DFT results

| Compound | Symmetry | System | Method | Remark | Formation enthalpy [eV/atom] | lab value |
|---|---|---|---|---|---|---|
| monoclinic ordered Cs0.75Rb1.25O | Cm | - | rVV10 | doubtful: it includes the strain energy of another functional's geometry | -1.13 | - |
| PtTe2 | P-3m1 | - | PBE | - | -0.40 | formation enthalpy = -81 kJ/mol (powder, 298.15 K, calorimetry) |
| Ag3CuSn2 | Immm | - | PBEsol | - | 0.03 | - |
| rhombohedral TiAlGa2O6 | R3 | - | MACE-MPA-0 (machine-learned potential) | - | -2.50 | - |
| In5P2AsSb2 | Cm | - | r2SCAN+D3(BJ)-ATM | doubtful: it includes the strain energy of another functional's geometry | -0.27 | - |
| BiSbS3 | - | sheet | RPBE | doubtful: it includes the strain energy of another functional's geometry | -0.22 | - |
| tetragonal Cs2SnBrCl5 | I4mm | - | PET-OMat-S (machine-learned potential) | - | -1.67 | - |
| monoclinic ordered Cd0.25Hg0.25Mg0.375Zn0.125Se | Cm | - | r2SCAN | doubtful: it includes the strain energy of another functional's geometry | -0.90 | - |
| hexagonal TiMoN2 | P-6m2 | - | PBEsol | - | -1.25 | - |
| monoclinic ordered NbAs0.25P0.75 | C2 | - | PET-MAD-S 1.6 (machine-learned potential) | - | -1.02 | - |
| monoclinic VSnS4 | P2/m | - | PBE+D3(BJ) | - | -0.66 | - |
| cubic zirconium pyrophosphate | Pa-3 | - | SevenNet-0 (machine-learned potential) | - | -2.67 | - |
| RuNiSnSi | Pmn21 | - | PBEsol | doubtful: it includes the strain energy of another functional's geometry | -0.37 | - |
| monoclinic ordered Bi2Te0.5S1.5Se | P2/m | - | optB88-vdW | - | -0.45 | - |
| InAlSe3 | Cc | - | MACE-MPA-0 (machine-learned potential) | - | -0.70 | - |
| rhombohedral ordered In0.5Al1.5O3 | R3 | - | PBE | - | -2.57 | - |